Computed values

cubic Ni3Ga (Pm-3m) by r2SCAN => volume 11.1 Å³/atom
MgGa2N2 (P63/mmc) by r2SCAN => formation energy -0.67 eV/atom
hexagonal InHf2GeTe2 (P63/mmc) by r²SCAN+rVV10 => shear modulus 35 GPa, Young's modulus 87 GPa
rhombohedral Na3CaY3O7 (R3), ion: Cu, by: interstitial, directions: 1 by HSE06 (on a learned potential's structures, which DFT didn't relax again where its forces were small, with any size correction from that potential's own relaxations, and in HSE06's lattice) => migration barrier for interstitial Cu along the easiest path, by HSE06 0.72 eV
monoclinic Rh3Bi4 (C2/m) by r²SCAN+rVV10 => volume 22.1 Å³/atom
monoclinic Ta5WCrC5 (Cm) by r2SCAN => bulk modulus 250 GPa
tetragonal cadmium germanium nitride (CdGeN2) (I-42d) by DD-RSH-CAM with spin-orbit coupling => calculated excess of the least direct gap over the band gap by DD-RSH-CAM 0.00 eV
triclinic AgMo2O7 (P-1) by r²SCAN+U => volume 15.4 Å³/atom
monoclinic Rb12Zn17GeS24 (C2) by HSE06 => calculated band gap 2.64 eV
rhombohedral TlInO2 (R-3m) by HSE06 => calculated band gap 1.36 eV
zircon-type yttrium vanadate by G0W0 with spin-orbit coupling => calculated band gap 5.20 eV [observed: band gap = 3.7 eV (host lattice of activated phosphor)]
tetragonal Fe4CoSb4 (I4/m) by r2SCAN => mean surface energy of the equilibrium shape 0.49 J/m², share of the equilibrium shape on its main form of face 77 %, flatness of the equilibrium shape 1, elongation of the equilibrium shape 2.75, sphericity of the equilibrium shape 0.78, formation energy of a 5 nm particle 0.166 eV per atom
orthorhombic NaLiF2 (Pnma) by r2SCAN => bulk modulus 57 GPa
triclinic BiW2S4Cl2F (P1) by r2SCAN => density 5.69 g/cm³, energy above competing phases 49 meV/atom, cohesive energy 4.50 eV/atom
Zr6Sn16TaMoO48 (P-31m) by r2SCAN (remark: the magnetic order is undecided) => magnetic moment 0.04 μB/atom
Li2C2 (Immm) by r2SCAN => electronic permittivity by r2SCAN 3.14
α-quartz germanium(IV) oxide (P3121) by r2SCAN (remark: with most of the surface rearranged) => mean surface energy of the equilibrium shape 1.10 J/m², share of the equilibrium shape on its main form of face 31 %, elongation of the equilibrium shape 1, sphericity of the equilibrium shape 0.91
rhombohedral Sr4TiO6 (R-3c) by r2SCAN => calculated least direct gap 3.51 eV
tetragonal CdBeSe2 (P41212) by HSE06 => calculated band gap 2.88 eV
trigonal YAl3S6 (P-31c) by an estimate of Ce³⁺'s light (r²SCAN+U ΔSCF and a learned potential's force constants, scaled to measurement) => estimated energy of Ce³⁺'s 5d-4f emission 2.80 eV
orthorhombic CaY4AgAlBi (Fmmm), neutral Bi monovacancy by PBEsol => change of the net moment by a vacancy 0.00 μB
monoclinic SbS (C2/c) by r²SCAN+rVV10, from the elastic constants => longitudinal sound speed of a polycrystal 2.15 km/s, shear sound speed of a polycrystal 1.15 km/s, Debye temperature from the elastic constants 120 K
tetragonal Lu5Ir4Ge10 (P4/mbm), (110) facet by r2SCAN => surface energy 1.26 J/m2
monoclinic Ni7Ge3 (C2/m) by r2SCAN => volume 11.3 Å³/atom